beta-Si3N4 (P63/m) was studied in r2SCAN+rVV10, where its net spin moment equals 0.00 Bohr magnetons per atom.
CaCdO2 (No. 123) was studied in r2SCAN, where its average volume per atom equals 13.4 Å³ per atom.
Within Eliashberg theory (on r2SCAN's linear response, with PBEsol's spin-orbit correction), V2WMo (No. 225) is found to have an electronic heat capacity coefficient calculated with r2SCAN, after any correction for spin-orbit interaction of 8.67 mJ/(mol K²), an anisotropic Eliashberg Tc (r2SCAN, with any spin-orbit correction) of 0.1 K, a r2SCAN electron-phonon coupling constant λ including any spin-orbit correction of 0.37, a r2SCAN-based isotropic Migdal–Eliashberg critical temperature corrected for spin-orbit interaction where applicable of 0.1 K, a clean-limit λL (r2SCAN, SOC-corrected where applicable) of 31 nm and a clean-limit coherence length (r2SCAN, with any SOC correction) of 4585 nm.
TlLaF4 (P4/mmm) was studied in Boltzmann equation in r2SCAN, where its mean relative phonon linewidth at room temperature (BTE, r2SCAN) equals 8.38 %.
SrAlGeH (No. 156) was studied in HSE06, where its calculated band gap equals 1.22 eV.
Within r2SCAN+rVV10, Sc2SeS2 (No. 43) (ISPIN = 1) is found to have a calculated Eg (direct) of 1.16 eV.
Within r2SCAN, AlV3O9 (No. 15) is found to have a calculated band gap of 2.74 eV.
Within r2SCAN, La6Fe9Al4As (No. 140) is found to have a density of 6.22 g cm⁻³, a signed distance to the hull of all other phases (positive above) of 53 meV per atom, a crystal binding energy relative to isolated atoms of 4.46 eV/atom and an electronic density of states at the Fermi level N(EF) of 0.80 per eV per atom.
orthorhombic perovskite yttrium orthoscandate was studied in r2SCAN, Reuss's bound at 300 K, where its r2SCAN Reuss-averaged bulk modulus at room temperature equals 168.5 GPa.
HfMoSb4 (No. 8) was studied in LDA, where its net spin moment equals 0.00 Bohr magnetons per atom.
The (001) facet of Mg2ZrCu (No. 129) was studied in r2SCAN, where its surface energy γ equals 0.85 J/m2.
Y2Rh2Sn (No. 15) was studied in r2SCAN, where its net spin moment equals 0.00 Bohr magnetons per atom.
MnNi5 (No. 123) was studied in r2SCAN, where its net spin moment equals 1.19 Bohr magnetons per atom.
Within r2SCAN, the (101) facet of SrIrIn5 (No. 123) is found to have a workfunction of 2.98 eV.
CaCu5-type YCu5 (P6/mmm) was studied in r2SCAN+rVV10, where its density equals 7.84 g cm⁻³, its signed distance to the hull of all other phases (positive above) equals -32 meV per atom, its crystal binding energy relative to isolated atoms equals 4.35 eV/atom and its electronic density of states at the Fermi level N(EF) equals 0.47 per eV per atom.
Tm5Y11O24 (No. 1) was studied in r2SCAN, where its average volume per atom equals 14.6 Å³ per atom.
The (131) facet of Na3Cu2FeO6 (No. 12) was studied in r2SCAN+U, where its IP equals 4.63 eV.
defect chalcopyrite zinc gallium telluride was studied in HSE06, where its average volume per atom equals 31.0 Å³ per atom.
thorium oxide telluride (ThOTe) (No. 129) (temperature: 600, bands: hse06, carriers: holes, doping: 19) was studied in strained cells' stresses (r2SCAN+rVV10), where its P-wave modulus M as provided to AMSET equals 159 GPa.
Sc4HfN4 (No. 87) was studied in Ziman's formula (on r2SCAN's electron-phonon coupling, with PBEsol's spin-orbit correction), where its d ln ρe-ph/dT at room temperature (r2SCAN, SOC-corrected where applicable) equals 0.488 % per K.
Within r2SCAN, HfIn4C4 (No. 164) is found to have a formation enthalpy of 0.56 eV/atom.
KNdO2 (No. 166) was studied in PBEsol, with HSE06's band energies, where its acoustic phonon contribution to electron resistivity (to the nearest 5%) equals 5 %, its τm (electrons) equals 14 fs, its μe (best axis, full e–ph matrix elements) equals 37 cm²/(V s), its magnitude of the Seebeck coefficient at an electron concentration of 10¹⁸ cm⁻³ in that model equals 490 uV/K, its n-type density-of-states effective mass from HSE06 bands equals 1.52 mₑ and its basal-plane electron mobility (tetragonal, trigonal or hexagonal crystal) equals 37 cm²/(V s).
B4C (Cm) was studied in at 0 K, r2SCAN, where its largest clamped electro-optic coefficient equals 0.23 pm/V, its max. n³r^S/ε (ε parallel to the field) equals 0.56 pm/V and its clamped n³r along the optimal direction equals 4.09 pm/V.
Tl2SeBr4 (No. 139) was studied in HSE06, on the structure from HSEsol, where its high-frequency dielectric constant (HSE06) equals 4.57.
Within r2SCAN, the (11-20) facet of Sr3LuIrO6 (No. 167) is found to have an IP of 2.32 eV.
The (131) facet of LaGaTe2 (No. 63) was studied in r2SCAN+rVV10, where its surface energy γ equals 0.64 J/m2.
Cd2ZnSe3 (No. 44) was studied in HSE06, where its calculated band gap equals 1.71 eV. In experiments on Cd2ZnSe3 (alloy, P63mc), the band gap is 1.99 eV (295 K, photoluminescence).
Within r2SCAN, Mg2CdWO6 (R3) is found to have a shear modulus G of 60 GPa and a Young's modulus of elasticity of 158 GPa.
Within r2SCAN+rVV10, InAl2P3 (No. 44) is found to have an average volume per atom of 21.9 Å³ per atom.
Within r2SCAN, MgCd2Te3 (Cc) is found to have an average volume per atom of 34.7 Å³ per atom.
Within Ziman's formula (on r2SCAN's electron-phonon coupling, with PBEsol's spin-orbit correction), YZrPt6 (No. 225) (spin-orbit: if heavy) is found to have a d ln ρe-ph/dT at room temperature (r2SCAN, SOC-corrected where applicable) of 0.349 % per K.
La4O4SeS2 (Amm2) (temperature: 300) was studied in HSE06, where its κL,c (300 K, BTE, HSE06) equals 3.78 W/mK.